Calculated properties

Q: What does PET-OMat-S (machine-learned potential) give for monoclinic InTa2Se2S2 (Cm)?
A: The cell volume per atom is 23.7 Å^3/atom.

Q: What does vdW-DF give for monoclinic KGaS2 (potassium thiogallate) (C2)?
A: The calculated bandgap energy is 3.15 eV.

Task: estimate the optB88-vdW result for tetragonal TaRuPb2O6 (P4/mmm).
Answer: average DOS within approximately ±0.2 eV of the Fermi level 0.288 states/eV per atom, spin polarization near E_F -51.58 % and largest single-site spin moment (m_max) 0.747 μB

Q: What does LDA give for cubic sodium tantalate?
A: The calculated smallest valence-to-conduction band gap at the same k-point is 3.068 eV.
Experimentally, NaTaO3 (perovskite, Pnma) has a band gap of 4.0 eV (approximate).

Q: What does r2SCAN+D3(BJ) give for monoclinic C6H6BFO2 (P2_1/c) (-1% (010) biaxial strain)?
A: The hole effective mass (harmonic mean over directions) is 4.345 m_e, the strain energy is 0.237 meV per atom and the average in-plane normal stress (+ tensile, − compressive) is -0.449 GPa.

Q: What does PET-OMAD-S (machine-learned potential) give for Sc2SnN3 (P-3m1)?
A: The frequency of the lowest Γ-point optical mode (negative values denote imaginary frequencies) is 121.4 cm^-1.

Q: What does PBEsol+D3(BJ) give for monoclinic ordered GaSe0.75S0.25 (Cm) (ordered Cm structure with 50% unlike-atom pairs) (remark: doubtful: it includes the strain energy of another functional's geometry)?
A: The formation energy per atom is -0.55 eV per atom.

Q: What does r2SCAN give for trigonal FePtPdTe6 (P312)?
A: The average DOS within approximately ±0.2 eV of the Fermi level is 0.537 states/eV per atom, the spin polarization near E_F is -42.87 % and the largest single-site spin moment (m_max) is 0.833 μB.

Q: What does r2SCAN give for hexagonal Co2B3 (P6_3/mmc)?
A: The formation energy per atom is -0.05 eV per atom.

Q: What does PBEsol+SOC give for rhombohedral BiOF (bismuth oxyfluoride) (R-3m) (in the HoOF lattice)?
A: The calculated bandgap energy is 2.40 eV.
Experiment gives unstrained BiOF (P4/nmm) a band gap of 3.6 eV (approximate value).

Task: estimate the PBEsol result for WMo2Ni2 (I4mm) (-2.4% uniaxial strain along [001]).
Answer: cell volume per atom 13.3 Å^3/atom

Task: estimate the LAK result for monoclinic ordered Cs0.5Rb0.5O (C2/c) (in the CsKO2 lattice).
Answer: electron effective mass 1.04 m_e

Q: What does PBEsol give for CrB-type niobium monoboride (under uniaxial strain of -1% in the [100] direction)?
A: The cell volume per atom is 11.2 Å^3/atom.
Experimentally, unstrained NbB (Cmcm) has a volume of 11.39 Å³/atom (diffraction).

Task: estimate the SCAN result for cubic Cd3SbI3 (Pm-3m).
Answer: formation energy per atom -0.42 eV per atom

Task: estimate the r2SCAN+rVV10 result for MnAlB (C2/m) (remark: doubtful: it includes the strain energy of another functional's geometry).
Answer: formation energy per atom -0.22 eV per atom

Q: What does LDA give for cubic NiGe2 (nickel digermanide) (Fm-3m)?
A: The formation energy per atom is -0.23 eV per atom.

Task: estimate the r2SCAN+SOC result for Mg3Pd4Al (I4/mmm) (remark: doubtful: it includes the strain energy of another functional's geometry).
Answer: formation energy per atom -0.78 eV per atom

Task: estimate the CHGNet 0.3.0 (machine-learned potential) result for orthorhombic Ga2Ti (Cmmm) (under uniaxial strain of +2.4% in the [010] direction).
Answer: cell volume per atom 16.0 Å^3/atom

Q: What does HSE06 give for rhombohedral HfMg2GeO6 (R3) (under uniaxial strain of +3.6% in the [0001] direction)?
A: The electron effective mass is 0.44 m_e.

Task: estimate the SevenNet-l3i5 (machine-learned potential) result for orthorhombic CoFeSe3 (Cmc2_1).
Answer: formation energy per atom -0.30 eV per atom

Q: What does r2SCAN+rVV10 give for trigonal ordered HfS1.5Te0.5 (P3m1)?
A: The formation energy per atom is -1.63 eV per atom.

Q: What does DD-RSH-CAM give for tetragonal C4H8I4Sn (P-42_1c) (pressure: 6 GPa)?
A: The calculated bandgap energy is 4.82 eV.

Task: estimate the HSE06 result for trigonal Zr2N2Te (P-3m1) (uniaxial ε_[11-20] = +1.5%, ε_⊥ = 0).
Answer: average DOS within approximately ±0.2 eV of the Fermi level 0.070 states/eV per atom

Task: estimate the LDA result for trigonal Zn2BaAs2 (P-3m1) (+1% (0001) biaxial strain).
Answer: cell volume per atom 23.2 Å^3/atom
Experimentally, unstrained Zn2BaAs2 (Pnma) has a volume of 23.19 Å³/atom (diffraction).